DFT results

## InFeLi$_2$O$_4$ (Pm, monoclinic)
r²SCAN+U results
D$_{calc}$: 4.35 g cm⁻³
decomposition energy ΔE$_d$ (compound minus competing phases): 66 meV atom⁻¹

## CsHgSb (P-6m2)
optB86b-vdW results
volume: 39.9 Å3/atom

## SnS$_2$O$_6$F$_2$ (P2$_1$/c, monoclinic)
TASK results
calculated band gap E$_g$: 6.00 eV

## ReTa$_3$Hf$_2$ (R$\bar{3}$m, rhombohedral)
linear response in PBEsol results
electron-phonon interaction constant λ: 0.54

## NaSbSe$_2$ (R$\bar{3}$m, rhombohedral)
evGW0 from r²SCAN results
smallest direct gap from eigenvalue self-consistent GW0: 1.58 eV
experiment: NaSbSe2 (Fm-3m): band gap 1.3 eV (298 K, approximate)

## K2SO4 (Fddd)
r²SCAN results
D$_{calc}$: 2.46 g cm⁻³
decomposition energy ΔE$_d$ (compound minus competing phases): 41 meV atom⁻¹
cohesive energy per atom: 4.29 eV/atom
experiment: K2SO4 (arcanite, Pnma): density 2.66 g/cm³ (298 K)

## PbCa$_3$S$_4$ (Pmmm, orthorhombic)
HSE06 results
net spin moment: 0.00 Bohr magnetons per atom

## AgS$_2$ (Pa$\bar{3}$, cubic)
linear response in PBEsol results
electron-phonon interaction constant λ: 0.63

## NiSrSb (P$\bar{6}$m2, hexagonal), compare: mixture
RPBE against the same mixture results
RPBE energy relative to the mixture of competing phases: 12 meV atom⁻¹

## Li$_2$Sb (Pmmn, orthorhombic)
r²SCAN, for the best-conducting or the mean polarisation results
interband onset energy (interband ε₂ = 1, best-conducting or average polarisation): 0.87 eV
energy of the first plasmon for the polarisation of highest conductivity or averaged over polarisations: 2.64 eV

## antifluorite K2O (Fm-3m)
HSE06 results
E$_{form}$: -0.97 eV/atom
experiment: formation enthalpy -363.3 kJ/mol (298 K, Kubaschewski thermochemical tables)

## LaAlH6 (R-3), temperature: 300, bands: hse06, carriers: holes, doping: 19
perturbation theory (r²SCAN) results
electronic relative permittivity ε$_{el}$ provided to AMSET: 5.6

## 3R delafossite CuYO$_2$
r²SCAN results
D$_{calc}$: 5.00 g cm⁻³
decomposition energy ΔE$_d$ (compound minus competing phases): 21 meV atom⁻¹
cohesive energy per atom: 6.02 eV/atom

## GaHg$_2$LiS$_4$ (I$\bar{4}$2m, tetragonal)
r²SCAN results
averaged effective mass of the heavier carrier type (electron or hole): 0.88 m_0

## marcasite-type RuTe2 (Pnnm)
HSE06 results
calculated min. direct gap: 1.72 eV

## Sn$_3$HgCu$_2$S$_8$ (R$\bar{3}$m, rhombohedral), temperature: 300
Boltzmann equation in PET-MAD, on a structure that the potential relaxed and DFT didn't results
orientationally averaged κ$_{ph}$ at T = 300 K from the BTE with MLIP force constants: 1.57 W/(m K)
maximum directional lattice thermal conductivity κ$_{lat}$ at T = 300 K (BTE with MLIP force constants): 1.96 W/(m K)
lowest principal lattice thermal conductivity (LTC) at 300 K from a phonon BTE calculation with a machine learning potential (MLP): 0.78 W/(m K)
ratio of largest to smallest principal lattice thermal conductivity at 300 K from the phonon Boltzmann equation with a machine-learnt potential: 2.53
mean phonon thermal conductivity κ$_{ph}$ at 300 K for isotopically pure material (Boltzmann transport, machine-learned force field): 1.58 W/(m K)
MLIP-BTE average phonon linewidth normalized by frequency at 300 K: 3.1 %

## SnPdYLi (F$\bar{4}$3m, cubic)
r²SCAN+rVV10 results
E$_{form}$: -0.87 eV/atom

## RuCa$_2$H$_6$ (Fm$\bar{3}$m, cubic)
G₀W₀@r²SCAN (with r²SCAN's spin-orbit coupling added) results
smallest direct bandgap in single-shot GW (G₀W₀) with spin–orbit effects: 4.16 eV
calculated energy difference between the lowest direct and fundamental quasiparticle gaps (G₀W₀ including spin–orbit coupling): 0.00 eV

## Y3In (Pm-3m)
r²SCAN results
calculated band gap E$_g$: 0.00 eV

## ScCuSrSe$_3$ (Cmcm, orthorhombic)
a calculation of effective masses (r²SCAN on HSE06's structure, without spin-orbit coupling) results
energy separation between the VBM and the opposite-spin valence band edge: 0.00 eV
r2SCAN mean effective mass m* of the heavier carrier type: 0.78 m_0

## CdTl$_4$Br$_6$ (Im$\bar{3}$m, cubic)
r²SCAN+rVV10 results
E$_{form}$: -0.91 eV/atom

## PdLi$_2$H$_4$ (Cmce, orthorhombic)
r²SCAN results
D$_{calc}$: 3.06 g cm⁻³
decomposition energy ΔE$_d$ (compound minus competing phases): 16 meV atom⁻¹
cohesive energy per atom: 2.71 eV/atom

## Ba3Mg2Au2Te2 (R-3m)
r²SCAN+rVV10, from the optical spectrum results
conduction-electron plasma energy: 2.29 eV

## OsMgSi (P4/nmm, tetragonal)
r²SCAN results
E$_{form}$: -0.32 eV/atom

## KSbCl$_2$F$_2$ (C2/c, monoclinic)
r²SCAN+rVV10 results
calculated band gap E$_g$: 4.07 eV

## BaSrSbO4 (P1)
r²SCAN+rVV10 results
E$_{form}$: -2.47 eV/atom

## MgNa$_2$F$_4$ (I4/mmm, tetragonal)
r²SCAN results
E$_{form}$: -3.29 eV/atom

## Ni$_2$Ac$_2$I (R$\bar{3}$m, rhombohedral)
PBE results
E$_{form}$: -0.70 eV/atom

## RaTe2O5 (P212121)
G0W0 with spin-orbit coupling results
calculated band gap E$_g$: 5.15 eV

## MgAgCl$_3$ (R$\bar{3}$, rhombohedral)
HSE06 results
calculated min. direct gap: 4.75 eV

## ZnCa (Pm$\bar{3}$m, cubic)
PBEsol results
mean linear thermal expansion coefficient at 300 K (full QHA, PBEsol): 23.9 ppm/°C
magnitude ratio of negative to positive mode contributions to the CTE at 300 K (PBEsol): 0.0 %
absolute value of the thermal pressure coefficient at 300 K (PBEsol): 2.35 MPa/K

## LiHCl$_2$ (P$\bar{4}$2$_1$m, tetragonal)
r²SCAN results
E$_{form}$: -1.29 eV/atom